V_Al[0] in Nb2CAl MAX phase (32-atom simulation cell) was studied in DFT (r2SCAN), where its mean radial shift ⟨Δr⟩ of the defect's first neighbours (negative if inward) equals -0.015 Å and its largest atomic shift in the host crystal equals 0.079 Å.
Within optB88-vdW, a two-dimensional crystal of Mo3SSe5 in #8 (3-layer stack) (remark: doubtful) is found to have an E_vac − E_VBM of 4.8 eV.
Within DFT (r2SCAN), a neutral Ga vacancy (site 1 of 2) in Ga2AlSb3 in P3m1 (24-atom cell, from the pure elements) is found to have a formation energy of 2.4 eV.
a Pd2TeS3(001) slab in #4 (12.4 Å thin film) was studied in DFT (PBE) (remark: doubtful: the cells may differ in a second way, such as a distortion that only some of them made, so their differences needn't come from the stated change), where its density of states within about 0.2 eV of the Fermi energy equals 0.283 states/eV per atom.
Within PBEsol+D3, an In3AsSb2(100) slab in #44 (6.9 Å thin film) is found to have an electron affinity (EA) of 4.3 eV.
a lithium iron dioxide(001) slab in #141 (8.1 Å thin film) was studied in DFT (PBEsol), where its surface energy per unit area equals 0.7 J/m2.
Within DFT (r2SCAN), P_As[0] (site 1 of 3) in Ga6NP2As3 in #8 (36-atom supercell, referenced to the pure elements) is found to have a formation energy of -0.2 eV.
Within PBE+D3(BJ), a GaAlS3(010) slab in #8 (3.6 Å thin film) is found to have an electron affinity (EA) of 4.0 eV.
V_As[0] in Al2PAs in #156 (36-atom simulation cell) was studied in DFT (PBEsol) (remark: doubtful), where its net μ_spin per cell equals 0.250 μB and its maximum local spin moment equals 0.015 μB.
Within DFT (PBE), a neutral Cd vacancy in wurtzite CdTe in P63mc (36-atom cell) (remark: doubtful) is found to have a net μ_spin per cell of 0.454 μB and a maximum local spin moment of 0.068 μB.
Within DFT (PBEsol), a ZrTiN2(11-20) slab in #166 (6.2 Å thin film) is found to have a density of states within about 0.2 eV of the Fermi energy of 0.495 states/eV per atom.
Fe3CoB2 in #42 was studied in PET-OMat-S (machine-learned potential), where its softest optical mode frequency at q = 0 (negative if unstable) equals 136.8 cm-1.
Within DFT-LDA, Pb_Hf in hexagonal hafnium diboride (doped with 25% lead) is found to have a density of states within about 0.4 eV of the Fermi energy of 0.152 states/eV per atom.
a strontium disilicide(110) slab in #141 (7.7 Å thin film) was studied in SevenNet-l3i5 (machine-learned potential), where its surface energy per unit area equals 0.5 J/m2.
Within DFT (PBE), a neutral In vacancy in a sheet of InGaSeTe (36-atom cell) (remark: doubtful) is found to have a work function Φ of 4.9 eV.
A two-dimensional crystal of hafnium(IV) telluride in #164 (5-layer stack) was studied in LDA (VWN), where its density of states within about 0.2 eV of the Fermi energy equals 0.302 states/eV per atom.
O_i[0] in Li2TaNbO6 in #146 (40-atom simulation cell) was studied in HSE06@PBE, where its theoretical largest E_g near the Fermi energy equals 4.954 eV and its theoretical electronic gap between occupied and empty levels equals 4.954 eV.
Within DFT-LDA, a two-dimensional crystal of Ge2SSe in #11 (thickness 1 layer) is found to have an E_vac − E_VBM of 5.1 eV. Measurements on Ge2SSe (alloy, Pnma) find an ionisation energy of 5.6 eV (XPS).
Sn3PbS4 in #221 was studied in revPBE, where its theoretical bandgap equals 0.0 eV.
Within DFT (r2SCAN), a TaNbAsP(010) slab in #44 (10.2 Å thin film) is found to have a ⟨d_NN⟩ of 2.523 Å, a film thickness measured between the outermost atomic centers of 8.813 Å and a minimum atomic pair distance r_min of 2.465 Å.
Within DFT (PBE), a Ga2NAs(11-20) slab in #160 (3.6 Å thin film) is found to have a theoretical smallest valence-to-conduction band gap at the same k-point of 0.844 eV.
Within DFT (r2SCAN), a wurtzite zinc(II) sulfide(10-10) slab (9.8 Å thin film) is found to have an electron affinity (EA) of 3.4 eV. Experimentally, ZnS (phase not stated) has an electron affinity of 3.82 eV (300 K).
W6Cr7 in #166 was studied in PET-OMat-S (machine-learned potential), where its C44 equals 57.39 GPa, its ν (Hill average) equals 0.368, its longitudinal wave velocity of the polycrystalline aggregate equals 5.007 km s⁻¹, its polycrystalline transverse sound velocity equals 2.291 km s⁻¹ and its Debye temperature derived from elastic moduli equals 320.6 K.
Lu2Pd2In in #127 was studied in DFT (PBEsol), where its theoretical bandgap equals 0.0 eV.